## Rb2Li2TeSe (Imma)
DFT (PBEsol) results
volume: 28.7 Å³ per atom

## PdAuSb2 (P-3m1, No. 164)
hybrid DFT (HSE06) results
volume: 22.1 Å³ per atom

## BaSn2S3 (C2/c, No. 15)
DFT (r2SCAN) results
volume: 32.2 Å³ per atom
expt.: BaSn2S3 (P21/m): volume = 26.70 Å³/atom (diffraction)

## Nb (R-3m, No. 166)
DFT (PBEsol) results
volume: 17.5 Å³ per atom
expt.: Nb (Im-3m): volume = 17.98 Å³/atom (diffraction)

## Pt4Sb (I4/m)
hybrid DFT (HSE06) results
volume: 16.3 Å³ per atom

## Ta8Zr3Nb (C2/m)
DFT (PBEsol) results
volume: 18.7 Å³ per atom

## CoNi2 (Fmmm, No. 69)
DFT (PBEsol) results
volume: 10.4 Å³ per atom

## Sc4Zr (I4/m, No. 87)
SevenNet-l3i5 (machine-learned potential) results
volume: 24.0 Å³ per atom

## TiTaCu2 (Pmmm)
DFT (PBEsol) results
volume: 14.1 Å³ per atom

## VCu2 (Cmcm)
DFT (r2SCAN) results
volume: 12.1 Å³ per atom

## ordered PtSi0.75Ge1.25 (P-43m, No. 215)
optB88-vdW results
volume: 18.3 Å³ per atom

## CsRbLiRhBr6 (P3m1, No. 156)
DFT (r2SCAN) results
volume: 31.2 Å³ per atom

## Ti5In3 (Cmmm)
DFT (r2SCAN) results
volume: 18.6 Å³ per atom

## Hf2ZrTi3N6 (C2/m, No. 12), [100] axis strained uniaxially by +0.8%
hybrid DFT (HSE06) results
volume: 10.6 Å³ per atom

## SbSeCl (C2/m, No. 12)
PET-MAD-S 1.6+D3(BJ) (machine-learned potential) results
volume: 27.3 Å³ per atom

## CsZn4P2As (P4/mmm, No. 123)
PBEsol+SOC results
volume: 21.3 Å³ per atom

## Mg3Cu3In (R-3m)
r2SCAN+SOC results
volume: 17.5 Å³ per atom

## Ge3SeTe2 (Immm, No. 71)
PET-OMAD-S (machine-learned potential) results
volume: 24.3 Å³ per atom

## ordered Mg0.25Cd0.75O (P-43m, No. 215)
DFT (LDA) results
volume: 14.4 Å³ per atom

## Ba2ZrSnO6 (Fm-3m, No. 225)
rigid-ion Morse (force field) results
volume: 14.4 Å³ per atom

## AgTaWMo (Pm)
PET-OMat-S (machine-learned potential) results
volume: 17.0 Å³ per atom

## ordered Si0.25Ge0.75 (R3m, No. 160)
hybrid DFT (HSE06) results
volume: 22.2 Å³ per atom

## Sr3TiSn2O9 (P-3m1, No. 164)
LDA+U results
volume: 12.7 Å³ per atom

## CuAg3Ge2S4Te2 (P1)
DFT (PBEsol) results
volume: 23.2 Å³ per atom

## TlO (I4/mmm, No. 139)
BEEF-vdW results
volume: 22.0 Å³ per atom

## L12-ordered CrPt3, +0.75% isotropic strain within the (110) plane
MS2 results
volume: 14.5 Å³ per atom
expt.: unstrained CrPt3 (Pm-3m): volume = 14.52 Å³/atom (diffraction)

## ordered Ge0.625Si0.375 (Cm, No. 8), +2% isotropic strain within the (010) plane
DFT (r2SCAN) results
volume: 22.4 Å³ per atom

## SrMg4 (Fmmm, No. 69)
DFT (PBEsol) results
volume: 29.1 Å³ per atom
expt.: SrMg4 (P63/mmc): volume = 30.15 Å³/atom (diffraction)

## ζ′-Au5Sn, pressure: 20 GPa
hybrid DFT (HSE06) results
volume: 16.4 Å³ per atom
expt.: Au5Sn (R32) at ambient pressure: volume = 17.88 Å³/atom (diffraction)

## IrPtSn4 (P4/mmm, No. 123)
PET-OMat-S (machine-learned potential) results
volume: 22.7 Å³ per atom

## Hf3N4 (R-3m, No. 166)
hybrid DFT (HSE06) results
volume: 12.0 Å³ per atom
expt.: Hf3N4 (I-43d): volume = 10.75 Å³/atom (diffraction)

## Ta2InC (R3m, No. 160)
r2SCAN+rVV10 results
volume: 15.3 Å³ per atom